Q: What does HSE06 give for La2WO6 (I-42m)?
A: The calculated bandgap energy is 5.60 eV.

Q: What does r²SCAN+rVV10, harmonic give for ZnAl2GeN4 (I-4) (element: Ge)?
A: The r2SCAN-calculated lowest optical vibrational frequency at Γ (minus sign for imaginary modes) is 203 cm-1, the r2SCAN maximum zone-center phonon frequency without the nonanalytic correction is 743 cm-1, the ω_min at cell-doubling q-points (r2SCAN, negative if imaginary) is 146 cm-1, the largest imaginary phonon frequency (r2SCAN, given as negative, 0 if none) is 0 cm-1, the maximum phonon wavenumber at the r2SCAN level is 864 cm-1 and the avg. phonon freq. (DFT, r2SCAN) is 477 cm-1.

Experiment gives PbTe0.5Se0.5 (alloy, Fm-3m) a band gap of 0.3 eV (300 K, optical gap).
Q: What does HSE06+D3 give for ordered PbTe0.5Se0.5 (R-3m, rhombohedral)?
A: The calculated direct band gap is 0.80 eV, the density ρ is 8.54 g/cm3 and the formation energy ΔE_cp relative to the most competing phases is 7 meV per atom.

Q: What does r²SCAN+rVV10 give for Li6TeO6 (R-3, rhombohedral)?
A: The minimum optical phonon frequency at q = 0 is 149 cm-1 and the ω_max(Γ) with LO–TO splitting is 773 cm-1.

Task: estimate the PBEsol result for ThRu3C (Pm-3m).
Answer: smallest principal value of the phonon-limited resistivity tensor at 300 K 10.69 μΩ·cm, resistivity anisotropy ρ_max/ρ_min 1.00, electron-phonon resistivity at 77 K in the Ziman approximation 1.53 μΩ·cm, phonon-limited TCR at 300 K 0.37 % per K, Drude relaxation time at 300 K 19.3 fs and DFT-PBEsol intraband plasma frequency 4.87 eV

Task: estimate the r²SCAN+rVV10 result for InBiTe3 (P21/m, monoclinic).
Answer: net magnetization 0.00 Bohr magnetons per atom

Experimentally, TlAuCl4 (C2/c) has a volume of 28.26 Å³/atom (diffraction).
Q: What does r²SCAN+rVV10 give for TlAuCl4 (C2/c)?
A: The volume per atom is 27.2 Å^3/atom.

Task: estimate the r²SCAN+rVV10 result for KTi2Sb2H (P4/mmm).
Answer: maximum on-site magnetic moment 0.42 μB, saturation magnetization 0.00 T, absolute DOS spin polarization at E_F 0.0 % and E(lowest non-FM order) − E(FM) -30 meV per magnetic atom

Q: What does r²SCAN+rVV10 give for hexagonal elpasolite AlNaCs2F6?
A: The calculated bandgap energy is 8.06 eV.

Task: estimate the r²SCAN result for Be8Ni4Sc (I4/mmm, tetragonal).
Answer: density ρ 4.50 g/cm3, cohesive energy of the solid 4.34 eV per atom and D(E_F) 0.42 per eV per atom

Task: estimate the r²SCAN+rVV10 result for PbGeClF3 (P3m1, trigonal).
Answer: net magnetization 0.00 Bohr magnetons per atom

Task: estimate the the Bethe-Salpeter equation (on r²SCAN's bands) result for tetragonal WCaO4.
Answer: lowest singlet exciton binding energy from the Bethe–Salpeter equation 1.542 eV, E(first bright exciton) − E(S_1) 324 meV, total oscillator strength of the lowest bright exciton 0.32 per nm³ and exciton singlet–triplet splitting 249.5 meV

Q: What does r²SCAN give for NbGeSb (P4/nmm, tetragonal)?
A: The density ρ is 8.30 g/cm3, the formation energy ΔE_cp relative to the most competing phases is -47 meV per atom, the cohesive energy of the solid is 4.64 eV per atom and the D(E_F) is 0.23 per eV per atom.

Task: estimate the r²SCAN result for MoTi2H2 (I4/mmm, tetragonal).
Answer: ΔH_f -0.31 eV per atom

Q: What does r²SCAN+rVV10 give for YSe2S (Cmcm, orthorhombic)?
A: The lowest plasma energy ħω_p over all polarisations is 0.31 eV, the solar absorption efficiency of a flat surface is 35 %, the plasmonic quality factor −ε_1/ε_2 at 633 nm is 4.22 and the reflectance R at λ = 633 nm is 69 %.

Q: What does r²SCAN give for Hf3NaN4 (R-3m, rhombohedral)?
A: The calculated bandgap energy is 0.00 eV.

Q: What does r²SCAN give for K2PdH3 (Immm)?
A: The net magnetization is 0.00 Bohr magnetons per atom.

Task: estimate the r²SCAN result for ScSi2 (P6/mmm, hexagonal).
Answer: maximum zone-center phonon frequency without the nonanalytic correction 447 cm-1, lowest optical phonon frequency 139 cm-1 and root mean square phonon frequency ω_rms 251 cm-1

In the lab, BAs (F-43m) shows a thermal conductivity of 1300 W/(m K) (cubic).
Q: What does Boltzmann equation in r²SCAN give for cubic BAs (F-43m) (temperature: 300)?
A: The isotropic average of the lattice thermal conductivity at 300 K at the r2SCAN level is 1404.5 W/(m·K), the minimum principal component of κ_ph(300 K) from the BTE at the r²SCAN level is 1404.5 W/(m·K), the r2SCAN Boltzmann-transport lattice thermal conductivity anisotropy (highest/lowest direction) at 300 K is 1.00, the mean relative phonon linewidth at 300 K (BTE, r2SCAN) is 0.0 % and the Wigner coherence term as a fraction of the total lattice thermal conductivity at 300 K (r2SCAN, Boltzmann transport) is 0.0 %.

Q: What does r²SCAN, for the best-conducting or the mean polarisation give for Ru2SrP2 (I4/mmm, tetragonal) (wavelength: 633, thickness: 10)?
A: The lowest plasmon excitation energy (polarization-averaged or polarized along the best-conducting direction) is 17.98 eV.

Q: What does linear response in r²SCAN give for BiTl2 (P-62m, hexagonal)?
A: The electron-phonon coupling parameter λ_el-ph is 1.10.

Q: What does r²SCAN give for Al2K2Sb2O7 (P-3m1, trigonal)?
A: The density ρ is 3.64 g/cm3, the formation energy ΔE_cp relative to the most competing phases is -44 meV per atom and the cohesive energy of the solid is 4.94 eV per atom.

Task: estimate the DD-r²SCANH with spin-orbit coupling result for I2O5 (C2, monoclinic).
Answer: DD-r2SCANH minimum direct gap minus fundamental gap 0.06 eV

Q: What does HSE06 give for LiAgTe (F-43m)?
A: The volume per atom is 24.1 Å^3/atom.